Simulation summary

At the r²SCAN+rVV10 level, PbMgS2 [R3m] shows an effective mass of electrons of 0.53 m_e. At the PBE level, CsCl-type LuAg shows an elastic stiffness coefficient c44 of 39.30 GPa, a Poisson's ratio (Voigt–Reuss–Hill average) of 0.314, a speed of sound (longitudinal, polycrystalline) of 3.335 km s⁻¹, an aggregate shear-wave velocity V_S of 1.737 km s⁻¹ and a Debye temperature from elastic constants of 204.6 K. According to PET-MAD-S 1.6 (machine-learned potential), Ta3SiGe4 [P-43m] has a V/N of 24.0 Å³/atom. According to MACE-MPA-0 (machine-learned potential), Cd3SSeTe [P3m1] has a modulus of rigidity (Hill average) of 13.55 GPa, a Hill-averaged Young's modulus of 36.47 GPa, an elastic stiffness coefficient c11 of 61.19 GPa, an elastic stiffness coefficient c12 of 28.99 GPa, an elastic stiffness coefficient c13 of 26.50 GPa and an elastic stiffness coefficient c33 of 69.23 GPa. According to HSE06@PBE, beryllium hydride [P3121] has a calculated direct gap E_g,dir of 7.456 eV. According to PBEsol, SnPbSi14 [P-42m] has a calculated E_gap of 0.00 eV. At the PBE level, ScAlGa6O12 [P1] (-0.75% equibiaxial strain in (001)) shows an E_strained − E_unstrained of 0.924 meV/atom and a direction-averaged in-plane stress σ_ip (positive for tension) of -1.787 GPa. According to PBE, W3MoSe8 [Pmm2] (+3% biaxial strain in the (010) plane) has a calculated E_gap of 0.72 eV. At the r2SCAN level, Ta2Se3 [P21/m] shows a ΔH_f of -0.84 eV atom⁻¹. At the PBE level, Ge3Si3N8 [P-6] (+1.5% equibiaxial strain in (0001)) shows an a-axis lattice constant of 8.004 Å, a cell parameter along the c axis of 2.998 Å, a mass density of 4.135 g/cm^3, an average nearest-neighbour interatomic distance of 1.788 Å, a minimum distance from N to its nearest neighbors of 1.759 Å and a maximum distance from N to its first-shell neighbors of 1.890 Å. According to PBE, WC-type molybdenum mononitride has a V/N of 10.2 Å³/atom. As measured, MoN (P63mc) has a volume of 10.01 Å³/atom (diffraction). At the PBEsol level, BaY2Zr [P-6m2] (-1% uniaxial strain along [1-100]) shows a mean transverse strain ε_trans of 0.288 %. According to r2SCAN, YIn2N3 [P-3m1] (at the lattice parameters of YSc2N3) has a B_0 of 234 GPa. According to WC, fcc titanium has a V/N of 16.7 Å³/atom. Experiment gives Ti (P63/mmc) a volume of 17.66 Å³/atom (diffraction). At the HSEsol level, selenium [Pm-3m] (starting from the Pm-3m structure) shows a calculated E_gap of 0.00 eV. Experimentally, Se (hexagonal tellurium structure) has a band gap of 1.8 eV (298 K). At the PBEsol level, VMo3 [Cmmm] shows a DOS within ~0.2 eV of E_F of 0.548 states/eV per atom and an avg. Fermi velocity v_F of 6.078 10⁵ m/s. At the MACE-MPA-0+D3(BJ) (machine-learned potential) level, Ba3HfTi2O9 [Cmmm] shows a ΔH_f of -3.41 eV atom⁻¹. At the PBE level, fluorite-type PtGa2 shows a DOS within ~0.2 eV of E_F of 0.427 states/eV per atom, an avg. Fermi velocity v_F of 9.727 10⁵ m/s, a modulus of rigidity (Hill average) of 19.82 GPa, a Hill-averaged Young's modulus of 56.09 GPa, an elastic stiffness coefficient c11 of 130.6 GPa and an elastic stiffness coefficient c12 of 99.74 GPa. At the HSE06 level, CoF2 [P42/mnm] shows a magnetic moment per atom of 0.00 Bohr magnetons per atom. According to PBE0@PBE, a sheet of lead selenite (biaxially strained in plane by -1.5%) has an E_vac − E_CBM of 1.46 eV. At the WC level, a sheet of CdBiSe2Cl shows an E_vac − E_CBM of 4.89 eV. According to PBEsol, Pb2Mg3As2O2 [I4/mmm] has an a-axis lattice constant of 4.188 Å, a cell parameter along the c axis of 18.73 Å, a mass density of 6.765 g/cm^3 and an average nearest-neighbour interatomic distance of 2.460 Å. According to PBE, iron monoboride [Cmcm] has a mass density of 6.901 g/cm^3, an average nearest-neighbour interatomic distance of 1.971 Å, an a-axis lattice constant of 2.894 Å, a unit-cell edge length b of 7.527 Å, a cell parameter along the c axis of 2.946 Å and a smallest separation between any iron atom and another atom of 2.138 Å. As measured, it has a = 2.951, b = 7.564, c = 2.953 Å (powder, X-ray diffraction, on the paper's own axes). As measured, FeB (orthorhombic, Pnma) has a density of 6.73 g/cm³. At the HSEsol level, WTe2 [Pa-3] shows a calculated E_gap of 0.00 eV. When WTe2 (1T', 6-layer polytype) is measured, the band gap is 0.06 eV (quantum spin Hall monolayer on bilayer graphene/6H-SiC, scanning tunneling spectroscopy).